Benchmark for AgGaTe2 (I-42d)

Hole mobility at 300 K. Calculations give 201 cm²/(V s) with AMSET without the carriers' screening of phonons (r²SCAN's bands fitted to HSE06's, with spin-orbit coupling) and 313.7 cm²/(V s) with PBEsol on HSE06 bands + SOC. In the lab it is 87 cm²/(V s) (1.1e+16 carriers per cm³, 295 K, Hall mobility).

Thermal expansion at 300 K. Calculations give 7.4 10⁻⁶/K with r²SCAN+rVV10, 6.536 10⁻⁶/K with GGA-PBEsol, 9.1 10⁻⁶/K with r²SCAN, quasi-harmonic to first order, 8.158 10⁻⁶/K with r²SCAN and 8.897 10⁻⁶/K with PET-OMAD-S (machine-learned potential). In the lab it is 9.12 10⁻⁶/K (chalcopyrite, 301 K, average over axes, X-ray powder diffraction) and 4.2 10⁻⁶/K.

Static dielectric constant. Calculations give 10.5 with HSE06+D3, 11.1 with r²SCANh, 12 with r²SCAN+rVV10 and 12.3 with r²SCAN. Measurements give 15 (in the basal plane, 300 K).